{"compound": "cubic MnZn4Zr", "space_group": "No. 216", "method": "MACE-MPA-0 (machine-learned potential)", "longitudinal speed of sound in a polycrystal [km/s]": 4.301, "transverse speed of sound in a polycrystal [km/s]": 2.338, "elastic Debye temperature [K]": 311.2}
{"compound": "L21 GeRu2Ti", "method": "PET-OMAD-S (machine-learned potential)", "longitudinal speed of sound in a polycrystal [km/s]": 6.327, "transverse speed of sound in a polycrystal [km/s]": 3.581, "elastic Debye temperature [K]": 497.3, "lab value": "Debye temperature = 487 K (polycrystal, calorimetric, low-temperature heat capacity)"}
{"compound": "cubic GeRu2Zr", "space_group": "No. 225", "method": "r2SCAN", "longitudinal speed of sound in a polycrystal [km/s]": 6.061, "transverse speed of sound in a polycrystal [km/s]": 3.263, "elastic Debye temperature [K]": 437.4}
{"compound": "rhombohedral Ba2H3In3Sn3Sr", "space_group": "No. 146", "method": "PBEsol", "longitudinal speed of sound in a polycrystal [km/s]": 3.562, "transverse speed of sound in a polycrystal [km/s]": 2.160, "elastic Debye temperature [K]": 243.3}
{"compound": "cubic InMg7", "space_group": "No. 225", "method": "PET-OMAD-S (machine-learned potential)", "longitudinal speed of sound in a polycrystal [km/s]": 4.837, "transverse speed of sound in a polycrystal [km/s]": 2.468, "elastic Debye temperature [K]": 292.0}
{"compound": "orthorhombic Nb2Ru2Ta3V", "space_group": "No. 69", "method": "PBEsol", "longitudinal speed of sound in a polycrystal [km/s]": 5.344, "transverse speed of sound in a polycrystal [km/s]": 2.779, "elastic Debye temperature [K]": 368.8}
{"compound": "Cs2SiCl6", "space_group": "Fm-3m", "method": "PET-MAD-S 1.6 (machine-learned potential)", "longitudinal speed of sound in a polycrystal [km/s]": 2.597, "transverse speed of sound in a polycrystal [km/s]": 1.493, "elastic Debye temperature [K]": 158.5}
{"compound": "monoclinic In4P3Sb", "space_group": "No. 8", "method": "PBEsol", "longitudinal speed of sound in a polycrystal [km/s]": 4.301, "transverse speed of sound in a polycrystal [km/s]": 2.312, "elastic Debye temperature [K]": 254.6}
{"compound": "tetragonal BeMgS4Zn2", "space_group": "No. 111", "method": "LDA", "longitudinal speed of sound in a polycrystal [km/s]": 6.185, "transverse speed of sound in a polycrystal [km/s]": 3.221, "elastic Debye temperature [K]": 409.2}
{"compound": "Y6InGa2P3", "space_group": "C2/m", "method": "r2SCAN", "longitudinal speed of sound in a polycrystal [km/s]": 4.920, "transverse speed of sound in a polycrystal [km/s]": 2.793, "elastic Debye temperature [K]": 316.1}
{"compound": "Hf3CN2", "space_group": "Immm", "method": "PBEsol", "longitudinal speed of sound in a polycrystal [km/s]": 6.187, "transverse speed of sound in a polycrystal [km/s]": 3.708, "elastic Debye temperature [K]": 538.2}
{"compound": "cubic CHf2Ir6", "space_group": "No. 225", "method": "MACE-MPA-0 (machine-learned potential)", "longitudinal speed of sound in a polycrystal [km/s]": 4.702, "transverse speed of sound in a polycrystal [km/s]": 2.533, "elastic Debye temperature [K]": 345.9}
{"compound": "MgIrAgAl", "space_group": "F-43m", "method": "MACE-MPA-0 (machine-learned potential)", "longitudinal speed of sound in a polycrystal [km/s]": 4.420, "transverse speed of sound in a polycrystal [km/s]": 2.121, "elastic Debye temperature [K]": 284.9}
{"compound": "orthorhombic LaMn2P4Ru2Y", "space_group": "No. 21", "method": "HISS", "longitudinal speed of sound in a polycrystal [km/s]": 6.242, "transverse speed of sound in a polycrystal [km/s]": 3.843, "elastic Debye temperature [K]": 507.1}
{"compound": "cubic CoRuTaZn", "space_group": "No. 216", "method": "PET-OMat-S (machine-learned potential)", "longitudinal speed of sound in a polycrystal [km/s]": 5.223, "transverse speed of sound in a polycrystal [km/s]": 2.719, "elastic Debye temperature [K]": 376.3}
{"compound": "Eu4PtPd", "space_group": "C2/m", "method": "r2SCAN", "longitudinal speed of sound in a polycrystal [km/s]": 1.984, "transverse speed of sound in a polycrystal [km/s]": 1.037, "elastic Debye temperature [K]": 105.9}